First-principles data

## La2GeCl2 [R-3m]
HSE06 results
computed least direct gap: 0.89 eV

## Be2Ga2S5 [P-4]
HSE06 results
computed least direct gap: 3.86 eV

## monoclinic Cd2Rb2O3 [P2_1/c]
HSE06 results
computed least direct gap: 2.00 eV

## tetragonal PdK2Cl4 [P4/mmm]
HSE06 results
computed least direct gap: 3.12 eV
experimental value: optical gap 1.83 eV (single crystal, 8 K, optical absorption)

## orthorhombic HfK2O3 [Pnma]
HSE06 results
computed least direct gap: 5.13 eV
density: 4.72 g/cm³
energy above competing phases: -24 meV/atom

## Y2MgSe4 [Fd-3m]
HSE06 results
computed least direct gap: 2.17 eV

## CsAlTe2 [C2/c]
HSE06 results
computed least direct gap: 3.08 eV

## NaLiTiF6 [P312]
HSE06 results
computed least direct gap: 7.28 eV

## Y2HfS5 [Pnma]
HSE06 results
computed least direct gap: 2.05 eV

## Pb2AlSbO6 [Fm-3m]
HSE06 results
computed least direct gap: 4.02 eV

## orthorhombic AgTl2SeBr [Pnma]
HSE06+D3 results
computed least direct gap: 1.76 eV
density: 7.83 g/cm³
energy above competing phases: 97 meV/atom

## cubic perovskite ZnAgF3
HSE06 results
computed least direct gap: 4.59 eV

## B1 TlCl
HSE06 results
computed least direct gap: 3.02 eV
experimental value: TlCl (CsCl structure, Pm-3m): smallest direct gap 3.41 eV (4.2 K, X6+ to X6-)

## tetragonal Al2HgS4 [I-4]
HSE06 results
computed least direct gap: 3.24 eV

## GaAs
HSE06 results
computed least direct gap: 1.45 eV
experimental value: band gap 1.43 eV (bulk)

## monoclinic HfSeS [P2_1/m]
HSE06 results
computed least direct gap: 1.61 eV

## wurtzite-stannite Cu2ZnGeS4 [Pmn21]
r2SCAN results
computed least direct gap: 0.91 eV
experimental value: smallest direct gap 2.38 eV (300 K, electrolyte electroreflectance)

## Ba3Mg6Bi5Sb [Pnma]
HSE06 results
computed least direct gap: 1.14 eV
density: 5.75 g/cm³
energy above competing phases: 43 meV/atom

## cubic MoSeBr [F-43m]
HSE06 results
computed least direct gap: 1.72 eV

## PbInF7 [P21/c]
HSE06 results
computed least direct gap: 4.08 eV

## orthorhombic VTi2GaO8 [Cmcm]
HSE06 results
computed least direct gap: 3.08 eV

## rhombohedral Al2MgSe4 [R-3m]
HSE06+D3 results
computed least direct gap: 2.26 eV
density: 4.08 g/cm³
energy above competing phases: 43 meV/atom

## CdInAlTe4 [I-4]
HSE06+D3 results
computed least direct gap: 1.73 eV
density: 5.70 g/cm³

## PrBS3 [Pna21]
HSE06 results
remark: 4f levels left out
computed least direct gap: 3.42 eV

## orthorhombic Cu2PbSiS4 [Pmn2_1], no spin
r2SCAN+rVV10 results
computed least direct gap: 1.78 eV

## monoclinic AcCaI5 [P2/m]
HSE06 results
computed least direct gap: 3.11 eV

## KH4F5 [Cmcm]
r2SCAN+rVV10 results
computed least direct gap: 8.23 eV

## Sr(OH)Cl [P63mc]
HSE06 results
computed least direct gap: 6.59 eV

## PdSb2F14 [P-1]
HSE06 results
computed least direct gap: 2.35 eV

## trigonal Ca3N2 [P-3m1]
r2SCAN results
computed least direct gap: 2.58 eV
experimental value: Ca3N2 (α, anti-bixbyite, Ia-3): band gap 1.55 eV

## anorpiment (As2S3) [P-1]
HSE06 results
computed least direct gap: 2.90 eV
experimental value: As2S3 (phase not stated): smallest direct gap 2.9 eV (single crystal, 10 K, strong direct-transition edge, optical absorption)

## orthorhombic NbO2Br [Pbcm]
HSE06 results
computed least direct gap: 2.70 eV